First-principles data

Sb2BiPTe2Se4 (Cm) by DFT (LDA) → formation enthalpy -0.1 eV per atom
Y₄PdZn (P4/mmm) by DFT (PBEsol) → formation enthalpy -0.4 eV per atom
SrLiN (I4mm) by RPA@r2SCAN → formation enthalpy -0.1 eV per atom
HfReSe2Te2 (P-6m2) by DFT (LDA) → formation enthalpy -0.3 eV per atom
Ti8Zn3Pt (C2/m) by DFT (PBEsol) → formation enthalpy -0.3 eV per atom
LaAgMg₃In₂ (P-4m2) by DFT (PBEsol) → formation enthalpy -0.3 eV per atom
Fr₂Na₃I₂Br₃ (C2/m) by DFT (PBEsol) → formation enthalpy -1.6 eV per atom
LuScGe₂O₇ (C2) by hybrid DFT (HSE06) → formation enthalpy -2.7 eV per atom
SrGeBr (R-3m) by DFT (LDA) (remark: doubtful: it includes the strain energy of another functional's geometry) → formation enthalpy -1.4 eV per atom
Ta3Ga4 (Immm) by DFT (PBEsol) → formation enthalpy -0.1 eV per atom
Sr₂RuCuSi₂ (P-4m2) by WC (remark: doubtful: it includes the strain energy of another functional's geometry) → formation enthalpy -0.4 eV per atom
Pb₂NbO₄ (I4/mmm) by r2SCAN+rVV10 → formation enthalpy -1.9 eV per atom
α-stannous telluride by RPA@r2SCAN (remark: doubtful: it includes the strain energy of another functional's geometry) → formation enthalpy -0.3 eV per atom; vs measured: SnTe (Fm-3m): formation enthalpy -60.6 kJ/mol (give or take 0.043, at 298 K, by mass spectrometry of the vapour)
GaAl2SbAs2 (Imm2) by hybrid DFT (HSE06) (remark: doubtful: it includes the strain energy of another functional's geometry) → formation enthalpy -0.5 eV per atom
Sn₂MnO₄ (P4₂/mbc) by DFT (PBEsol) (remark: not the ground state) → formation enthalpy -1.5 eV per atom
YInSc2Al2N6 (Cm) by PET-OMat-S (machine-learned potential) → formation enthalpy -1.2 eV per atom